First-principles data

Crystal; Space group; Case; Theory; Remark; Result; observed
Cu1 Ru1 W1; I4mm; -; PBEsol; -; "density of states within about 0.2 eV of the Fermi level 0.937 states/eV per atom; mean Fermi velocity 2.167 10⁵ m/s"; -
RbYbSe2; R-3m; -0.5% biaxial strain in the (0001) plane; PBEsol; doubtful: two programs disagree under PBEsol; volume 29.5 Å³/atom; -
Ni1 Pd1 Pt2 Zr4; Pm; -; HSE06; -; density of states within about 0.2 eV of the Fermi level 0.514 states/eV per atom; -
NaCl-type LuBi; -; -0.5% uniaxial strain along [001]; PBEsol; -; "density 11.10 g/cm³; mean distance to the nearest neighbour 3.051 Å; shortest distance from Lu to its first shell of neighbours 3.051 Å; longest distance from Lu to its first shell of neighbours 3.068 Å; mean transverse strain 0.046 %"; -
H4 Si1; I4̄3m; -; RS-DDH; -; calculated band gap 10.48 eV; -
Co1 Ge1 Zr1; Pnma; -1% uniaxial strain along [010]; HISS; -; density of states within about 0.4 eV of the Fermi level 0.454 states/eV per atom; -
Al4 O8 Si1; C2/m; -; MGGAC; -; calculated smallest direct gap 6.056 eV; Al4 O8 Si1 (mullite, Pbam): band gap 7.7 eV (single crystal, electron energy loss)
S8 Sn3 Ti1; R3̄m; +2% biaxial strain in the (11-20) plane, other dimensions held; PBEsol0; -; calculated smallest direct gap 2.079 eV; -
Al1 Pt1 Zr1; P6̄2m; -1% uniaxial strain along [1-100]; r2SCAN; doubtful: the average over energy may be far from the value at the Fermi level itself, and can even change the other way; density of states within about 0.2 eV of the Fermi level 0.635 states/eV per atom; -
V8W; I4/mmm; -; PET-OMAD-S (machine-learned potential); -; energy of formation -0.02 eV/atom; -
ordered TiSi₀.₅Ge₀.₅O₄; I4̄m2; -; PBEsol; -; "elastic constant C13 170.6 GPa; elastic constant C33 407.7 GPa; elastic constant C44 95.17 GPa; median energy of the optical transitions 5.735 eV; Poisson's ratio (Hill average) 0.323; longitudinal speed of sound in a polycrystal 8.852 km/s"; -
Mn1 Zn6; Cmmm; -; PBEsol; -; net moment 0.37 μB/atom; -
Bi2 Hf1; Pnma; -; LDA; doubtful: it includes the strain energy of another functional's geometry; energy of formation -0.12 eV/atom; -
N2 O2 Pt1; R3̄m; -; rev-vdW-DF2; -; bulk modulus 42 GPa; -
Al1 Cd1 Zr2; P4/mmm; -; r2SCAN; -; volume 20.2 Å³/atom; -
ScSn2TaO6; Fm-3m; -; LDA; -; mean electron mass 0.24 m_e; -
Ag1 Cu7; Fm3̄m; -; MACE-MPA-0 (machine-learned potential); without LO-TO splitting; top optical phonon 244 cm-1; -
Ag1 F6 Ru1; R3̄; +1.2% uniaxial strain along [0001]; PBEsol; doubtful; mean electron mass 1.45 m_e; -
HfFeBC; P4/nmm; -; PET-OMat-S (machine-learned potential); not the ground state; volume 10.6 Å³/atom; -
B4 N5 Sc1; Imm2; -; PET-MAD-S 1.6 (machine-learned potential); -; volume 7.2 Å³/atom; -
Au1 In1; Pnma; -; r2SCAN; -; longest distance from Au to its first shell of neighbours 2.967 Å; -
As2 Bi3 Sb1 Y6; C2/m; -4.5% uniaxial strain along [100], other dimensions held; r2SCAN; -; calculated band gap 0.00 eV; -
Na1 Nb1 O6 Sn1 Sr1; F4̄3m; -; PBEsol; -; volume 12.8 Å³/atom; -
C1 Fe3; R3̄c; spins parallel; PBEsol; -; volume 9.6 Å³/atom; C1 Fe3 (Pnma): volume 9.67 Å³/atom (120 K, diffraction)